Simulation summary

Within r2SCAN meta-GGA, a neutral Ge-on-Ti antisite in TiNi6Ge [P4/mmm] (32-atom cell) is found to have an avg. 1NN radial relaxation around the defect (+ outward, − inward) of -0.007 Å and a maximum host-atom displacement of 0.037 Å.
Tellurium-site selenium in Zr₃Te₂ [No. 139] (1 out of 10) was studied in PET-OMat-S (machine-learned potential) (remark: doubtful: it includes the strain energy of another functional's geometry), where its substitution energy equals -0.73 eV.
Within MACE-MPA-0 (machine-learned potential), a neutral zirconium vacancy in Zr₂Zn₃ [No. 127] (in the zirconium-rich limit, using a cell of 30 atoms) is found to have a formation energy of 2.50 eV.
The (001) surface of FeZn2 [Cmcm] (12.6 Å film) was studied in DFT (PBEsol), where its density of states within about 0.2 eV of the Fermi energy equals 0.568 states/eV per atom, its spin polarization near EF equals -40.88 % and its maximum local spin moment equals 2.481 μB.
Pb substituting for V in VNbO4 [C2/c] (1 in 4) was studied in HSE06 hybrid DFT, where its calculated HOMO-LUMO energy gap ΔEHL equals 0.000 eV, its total spin moment ms of the cell equals 5 μB and its maximum local spin moment equals 1.861 μB.
Selenium-site chlorine in BaAg₂SnS₃Se [No. 1] (1 out of 4) was studied in r2SCAN+SOC (remark: doubtful: it includes the strain energy of another functional's geometry), where its substitution energy equals 0.23 eV.
Sc₃ZrGe₂C₂ [No. 156] was studied in r2SCAN+SOC, where its density of states within about 0.4 eV of the Fermi energy equals 0.261 states/eV per atom.
Within HSE06 hybrid DFT, a (001)-oriented surface of SrOsO₃ [No. 12] (8.2 Å thin film) (remark: doubtful: it includes the strain energy of another functional's geometry) is found to have a surface energy γ of 0.69 J/m².
Nb₂MoS₅Se [No. 8] was studied in r2SCAN+D3(BJ), where its bulk modulus K equals 53 GPa.
Within DFT (PBEsol), the (110) surface of Co3Al2Si [P4/mmm] (7.9 Å film) is found to have a density of states within about 0.2 eV of the Fermi energy of 0.455 states/eV per atom, a spin polarization near EF of 7.77 % and a maximum local spin moment of 0.234 μB.
Within HSE06 hybrid DFT, a (101)-oriented surface of NbV₅W₄ [No. 123] (12.0 Å thin film) (remark: doubtful: it includes the strain energy of another functional's geometry) is found to have a surface energy γ of 3.33 J/m².
Within HSE06 hybrid DFT, a neutral tin antisite on the silicon site (site 1 of 3) in ordered Sn₀.₄₃₇₅Ge₀.₃₇₅Si₀.₁₈₇₅ [No. 6] (pure-element reservoirs, 32-atom supercell) (remark: doubtful: it includes the strain energy of another functional's geometry) is found to have a formation energy of -0.15 eV.
Within optB88-vdW, CaTaAs₂ [No. 166] is found to have a density of states within about 0.4 eV of the Fermi energy of 0.463 states/eV per atom.
Within DFT-LDA, a two-dimensional structure of alpha-TiCl₃ (1L) is found to have a calculated band-gap energy of 0.00 eV.
A neutral Au vacancy (site 1 of 4) in Pt2PdAu9 [P4/mmm] (24-atom cell) was studied in DFT (PBEsol), where its density of states within about 0.4 eV of the Fermi energy equals 0.498 states/eV per atom.
A two-dimensional structure of AuPS₂ [No. 6] (2-layer) was studied in HSEsol, where its calculated minimum vertical band gap equals 1.548 eV.
Within MS-B86bl, a neutral nitrogen interstitial in CaNiCuSi₂ [No. 119] (supercell size: 25 atoms) is found to have a density of states within about 0.4 eV of the Fermi energy of 0.386 states/eV per atom.
Within r2SCAN meta-GGA, nickel-site arsenic in B20 NiSi [No. 198] (1 out of 16) is found to have a cell length a of 4.544 Å, an avg. dopant–NN distance (7 neighbors) of 2.558 Å and a change in cell volume per atom of 4.559 %.
Tin-site palladium in cassiterite (SnO₂) (12.5% Pd-doped) was studied in DFT (PBEsol), where its calculated maximum gap around the Fermi energy equals 0.947 eV and its calculated HOMO-LUMO energy gap ΔEHL equals 0.947 eV. Measurements on undoped SnO2 (P42/mnm) find a band gap of 3.6 eV (300 K, optical).
Nitrogen-site bromine in WC-type MoN [No. 187] (3.7% Br-doped) was studied in r2SCAN meta-GGA, where its density of states within about 0.4 eV of the Fermi energy equals 0.571 states/eV per atom.
A (100)-oriented surface of Ag₂InBS₄ [No. 82] (13.9 Å thin film) was studied in HSE06 hybrid DFT, where its mean nearest-neighbour distance equals 2.134 Å, its slab thickness between the outermost nuclei equals 13.96 Å and its min. internuclear distance equals 1.879 Å.
Zinc-site zirconium in chalcopyrite ZnSnP₂ [No. 122] (1 out of 10) was studied in HSE06 hybrid DFT, where its calculated maximum gap around the Fermi energy equals 1.000 eV, its calculated HOMO-LUMO energy gap ΔEHL equals 0.341 eV, its total spin moment ms of the cell equals 2 μB and its maximum local spin moment equals 0.768 μB. Measurements on undoped ZnSnP2 (chalcopyrite, I-42d) find a band gap of 1.45 eV.
Within DFT-LDA, Zr substituting for Cu in CuBS2 [I-42d] (1 in 10) (remark: doubtful: the moment doesn't fit the electron count, so bands are partly filled on this k-mesh) is found to have a total spin moment ms of the cell of 1.37 μB and a maximum local spin moment of 0.770 μB.
Within r2SCAN meta-GGA, gallium-site aluminum (next to 6 Ga, 3 Rh, 4 Ru and 1 Sc) in ScRu₂RhGa₄ [No. 166] (1 out of 16) is found to have a density of states within about 0.4 eV of the Fermi energy of 0.312 states/eV per atom.